Simulation summary

With HSEsol, we obtain for CdSc$_{2}$S$_{4}$ (#227) a computed E$_{g}$^dir of 1.83 eV. As measured, it has an optical gap of 2.3 eV (spinel, optical absorption).
Calculations on Mn$_{2}$Al$_{3}$Si$_{3}$O$_{11}$(OH)$_{3}$ (#11) with PBE+D3 (remark: D3 may have made this false) yield a heat of formation of -2.4 eV per atom.
Calculations on L12 YPd3 (Pm-3m) with GGA-PBEsol yield a mean atomic volume of 17 Å³ per atom. Experiment gives YPd3 (Pm-3m) a volume of 16.83 Å³/atom (diffraction).
With r2SCAN+D3, we obtain for Rb$_{2}$CuCl$_{4}$ (#64) an incompressibility of 20 GPa.
Calculations on B2 NiAl (Pm-3m) with B3LYP yield a mean atomic volume of 12 Å³ per atom. In the lab, it shows a volume of 11.96 Å³/atom (diffraction).
Calculations on Tl$_{2}$Te$_{3}$ (#9) with r²SCAN yield a computed E$_{g}$^dir of 0.91 eV. Experiment gives Tl2Te3 (C2/c) a band gap of 0.68 eV.
With BLYP, we obtain for GaV4S8 (F-43m) a heat of formation of -0.9 eV per atom.
Calculations on Heusler Ni$_{2}$MnSn (#225) with r²SCAN yield a heat of formation of -0.2 eV per atom. Experiment gives Ni2MnSn (Fm-3m) a formation enthalpy of -118.8 kJ/mol (298 K, direct reaction calorimetry).